Calculated properties

CaCoGa₂Ni [P4₂/mmc]
functional: PBEsol
energy of formation: -0.37 eV per atom

Cr₃Re₂W₆ [C2/m]
functional: PBEsol
energy of formation: 0.11 eV per atom

PbSiSr [Pnma]
functional: vdW-DF-cx
energy of formation: -0.32 eV per atom

W2TiS6 [P-6m2]
functional: HSE06+D3(BJ)
remark: doubtful: it includes the strain energy of another functional's geometry
energy of formation: -1.11 eV per atom

PtS₈W₂Zr [P3m1]
functional: LDA
remark: doubtful: it includes the strain energy of another functional's geometry
energy of formation: -0.82 eV per atom

CsKMgPb [Ama2]
functional: WC
energy of formation: -0.21 eV per atom

InRh₇ [Fm3̄m]
functional: HSE06
energy of formation: -0.13 eV per atom

Hg2GeSiP4 [I-4]
functional: SCAN+rVV10
energy of formation: -0.06 eV per atom

Co₃FeSi₂ [C2/m], C2/m configuration, 41% heteroatomic pairs
functional: PBEsol
energy of formation: -0.42 eV per atom

AlC₂Nb₄Ru [P6̄m2]
functional: r²SCAN
energy of formation: -0.54 eV per atom

Cu₅Ru₃Ti₈ [P4mm]
functional: r²SCAN
energy of formation: -0.19 eV per atom

Al₄CoLa [Cmcm]
functional: WC
remark: doubtful: it includes the strain energy of another functional's geometry
energy of formation: -0.48 eV per atom

Hf₂S₄Se₂Ta [P3m1]
functional: LDA
remark: doubtful: it includes the strain energy of another functional's geometry
energy of formation: -1.26 eV per atom

MnGaAl3 [Imma]
functional: r²SCAN
remark: doubtful: it includes the strain energy of another functional's geometry
energy of formation: -0.08 eV per atom

Cu₃S₄Sb [Amm2], Ima2 configuration
functional: BLYP
remark: doubtful: it includes the strain energy of another functional's geometry
energy of formation: -0.16 eV per atom
expt.: Cu3S4Sb (I-42m): formation enthalpy -248 kJ/mol (powder, 298 K, EMF)

C₁₆H₁₁ISe [P1]
functional: r2SCAN+D3(BJ)
energy of formation: 0.01 eV per atom

Y2AuPd3 [P4mm]
functional: SevenNet-0 (machine-learned potential)
energy of formation: -0.86 eV per atom

Hf₂Se₃Te₃Ti [P3m1]
functional: MS1
remark: doubtful: it includes the strain energy of another functional's geometry
energy of formation: -1.06 eV per atom

BaCaHgP₂ [Cmc2₁]
functional: r²SCAN
energy of formation: -1.03 eV per atom

cubic PbZrO3 [Pm-3m]
functional: LDA
energy of formation: -2.85 eV per atom

Ag2CdGeS2Se2 [Fmm2]
functional: r2SCAN+D3(BJ)
remark: doubtful: it includes the strain energy of another functional's geometry
energy of formation: -0.39 eV per atom

LaSb2 [P4/nmm]
functional: PBEsol
energy of formation: -0.80 eV per atom
expt.: LaSb2 (Cmce): formation enthalpy -276 kJ/mol (300 K, direct-reaction isoperibol calorimetry)

ordered Ba₀.₂₅Sr₀.₅Ca₀.₂₅MgCoGe₂ [I4/mmm]
functional: HSE06
energy of formation: -0.09 eV per atom

AgPd₂Sr₂ [Immm]
functional: rVV10
remark: doubtful: it includes the strain energy of another functional's geometry
energy of formation: -0.56 eV per atom

Li₂MgSe₄Sn [I4̄]
functional: AM05
remark: doubtful: it includes the strain energy of another functional's geometry
energy of formation: -0.91 eV per atom

AlPt₈ [I4/mmm]
functional: r²SCAN
energy of formation: -0.34 eV per atom

AsBiIr₂S₂ [P2₁]
functional: HSE06
energy of formation: -0.54 eV per atom

Cu₈Mo [I4/mmm]
functional: AM05
remark: doubtful: it includes the strain energy of another functional's geometry
energy of formation: 0.17 eV per atom

In3Te4 [C2/m]
functional: PBEsol
energy of formation: -0.24 eV per atom

WNbPt2 [Cmmm]
functional: PBEsol
energy of formation: -0.45 eV per atom

C₂PbTa₄Zn [P6̄m2]
functional: r²SCAN
energy of formation: -0.32 eV per atom

AgRh₇ [Fm3̄m]
functional: LAK
remark: doubtful: it includes the strain energy of another functional's geometry
energy of formation: 0.18 eV per atom